Calculated properties

* lead tin oxide (PbSnO3) in #12: N12 volume per atom 15 Å³ per atom [experiment: PbSnO3 (Fd-3m): volume = 15.39 Å³/atom (diffraction)]